## orthorhombic ZnDyCsSe₃ [#63]
HSE06 hybrid DFT results
remark: 4f levels left out
calculated direct band gap: 3.10 eV
calculated Eg (with SOC): 2.97 eV

## (311) cubic InAg₂Ca surface [#225]
r2SCAN meta-GGA results
remark: perhaps lowered by a distortion
E_surf: 0.82 J/m^2

## orthorhombic ordered Mg₀.₅Zn₀.₅O [#33]
r2SCAN+rVV10 results
E_form: -2.28 eV/atom

## HfZrSb [I4/mmm]
r2SCAN, harmonic results
softest optical mode frequency at the Γ point (r2SCAN, negative for an unstable mode): 78 cm^-1
r2SCAN frequency of the highest-lying Γ phonon before the LO-TO correction: 208 cm^-1
DFT (r2SCAN) frequency of the lowest-lying period-doubling lattice mode (imaginary taken as negative): -18 cm^-1
r²SCAN minimum phonon frequency (negative if imaginary, otherwise set to 0): -18 cm^-1
maximum phonon frequency (r2SCAN): 212 cm^-1

## BaZnO2 [P3121], carriers: electrons
PBEsol, with the gap widened to HSE06's results
ion-clamped dielectric constant (Eg increased to the HSE06 value): 3.7
static permittivity εs (HSE06-corrected band gap): 15.5

## trigonal Tm₃P₂ [#164]
r2SCAN+rVV10 results
mass density: 7.86 g/cm³
signed distance to the hull of all other phases (positive above): 46 meV/atom
density of states at the Fermi energy: 0.35 per eV per atom

## tetragonal Y₅PbTe₄ [#87]
r2SCAN+rVV10 results
shear elastic modulus: 34 GPa
Young's modulus of elasticity: 86 GPa

## tetragonal ZnBeGe₂As₄ [#121], interstitial Ga (Gaᵢ)
the study of a defect (r2SCAN, against HSE06's band edges) results
formation energy of the defect with the Fermi level at mid-gap, under growth conditions that favour it: 2.91 eV
interstitial formation energy at mid-gap (elemental reference): 2.41 eV

## hexagonal AuRh₃₆Ni₂₃La₁₂ [#187]
r2SCAN meta-GGA results
shear elastic modulus: 71 GPa
Young's modulus of elasticity: 189 GPa

## (100) orthorhombic tin selenide surface [#62], against: water
r2SCAN+rVV10 results
ionisation energy I at the semilocal level: 4.63 eV
semi-local DFT electron affinity (EA): 3.76 eV
expt.: ionisation energy 4.92 eV (orthorhombic (GeS-type, Pnma), (100) face, XPS secondary cut-off), electron affinity 4.03 eV (orthorhombic (GeS-type, Pnma), (100) face, photoemission plus optical absorption)

## (101̄7) rhombohedral SnIn₂ZnO₆ surface [#146]
r2SCAN meta-GGA results
E_surf: 1.20 J/m^2

## (130) orthorhombic Ti₃SiN surface [#63]
r2SCAN meta-GGA results
E_surf: 1.88 J/m^2

## cubic MgPm₂Se₄ [#227]
r2SCAN+rVV10 results
mass density: 5.07 g/cm³
signed distance to the hull of all other phases (positive above): 78 meV/atom

## rock-salt ScSb [Fm-3m], (100) surface, slab: large
r2SCAN meta-GGA results
r2SCAN-calculated oxygen adsorption energy ΔE_O: -0.22 eV

## trigonal ZnCeLiAs₂ [#156]
r2SCAN+rVV10 results
mass density: 5.62 g/cm³
signed distance to the hull of all other phases (positive above): 17 meV/atom
E_coh per atom: 3.79 eV/atom

## triclinic Cr₇Mn₁₆CdO₃₂ [#1]
HSE06 hybrid DFT results
mass density: 5.04 g/cm³
signed distance to the hull of all other phases (positive above): 30 meV/atom

## (101) tetragonal Zn₂Ag₉Sr surface [#141]
r2SCAN meta-GGA results
E_surf: 0.93 J/m^2

## Cu20O8(AsO4)7(SO4) [P1]
r2SCAN+U results
volume: 11.6 Å^3/atom

## trigonal ordered Ge₀.₅Si₀.₅O₂ [#152], N substituting for O (N_O)
r2SCAN, against HSE06's band edges results
EC − ED: 5.12 eV
energy depth of the deepest N-related level: 2.92 eV
acceptor level above the VBM: 3.58 eV

## hexagonal Co₃Mg₂Si [#194]
r2SCAN meta-GGA results
shear elastic modulus: 81 GPa
Young's modulus of elasticity: 201 GPa

## Ba24Si7O36(PO4) [I-4m2], (110) surface
r2SCAN meta-GGA results
E_surf: 0.66 J/m^2

## tetragonal BiCuOTe (bismuth copper oxytelluride) [#129]
r2SCAN+rVV10 results
bulk modulus B: 81 GPa

## orthorhombic CdLi₂GeS₄ [#31]
r2SCAN meta-GGA results
mass density: 3.19 g/cm³
signed distance to the hull of all other phases (positive above): -10 meV/atom
E_coh per atom: 3.48 eV/atom

## orthorhombic Zn₄CdTe₄S [#44], interstitial Ag (Agᵢ)
r2SCAN+rVV10 results
remark: may include the filling of a band
single-atom silver binding energy in the host: -2.31 eV

## orthorhombic GaY₂As [#63]
r2SCAN+rVV10 results
mass density: 5.51 g/cm³
signed distance to the hull of all other phases (positive above): 16 meV/atom
E_coh per atom: 4.98 eV/atom
density of states at the Fermi energy: 0.39 per eV per atom

## 2H-tungsten disulfide [#194]
r2SCAN+rVV10 results
E_form: -0.91 eV/atom
expt.: formation enthalpy -259.4 kJ/mol (hexagonal, 298 K)

## LiCaNi2Ge2 [P-3m1]
r2SCAN meta-GGA results
bulk modulus B: 80 GPa

## tetragonal InAg₄ [#87]
r2SCAN meta-GGA results
shear elastic modulus: 23 GPa
Young's modulus of elasticity: 65 GPa

## (102) tetragonal Ga₄GeSb₂Se surface [#121]
r2SCAN+rVV10 results
E_surf: 0.70 J/m^2

## ZrSnF6 [P2/c]
r2SCAN+rVV10 results
shear elastic modulus: 27 GPa
Young's modulus of elasticity: 69 GPa

## Sr4CaO5 [R-3m]
r2SCAN meta-GGA results
mass density: 4.74 g/cm³
signed distance to the hull of all other phases (positive above): 18 meV/atom
E_coh per atom: 5.35 eV/atom

## orthorhombic ZnEr₂S₄ [#62]
r2SCAN+rVV10 results
mass density: 5.44 g/cm³
signed distance to the hull of all other phases (positive above): 15 meV/atom